Simulation summary

Task: estimate the DFT-r2SCAN result for MgHf2Ti2 (space group Cmmm, #65).
Answer: cell volume per atom 20.1 Å3/atom

Task: estimate the DFT-r2SCAN result for CeNiPdP2 (space group P4/nmm, #129).
Answer: cell volume per atom 16.1 Å3/atom

Q: What does r2SCAN+rVV10 give for C12H19Cl3N2O (space group P1, #1)?
A: The cell volume per atom is 9.6 Å3/atom.

Q: What does DFT-r2SCAN give for Rb2NbF6 (space group P-3m1, #164)?
A: The cell volume per atom is 16.8 Å3/atom.
Experimentally, it has a volume of 17.03 Å³/atom (293 K, diffraction).